2H-CuFeO2: theory against experiment

### Volume
| source | value | notes |
|---|---|---|
| DFT (r2SCAN) | 11.32 Å³/atom | calculated |
| DFT (PBE) | 11.61 Å³/atom | calculated |
| r²SCAN+U | 11.43 Å³/atom | calculated |
| experiment | 11.42 Å³/atom | diffraction |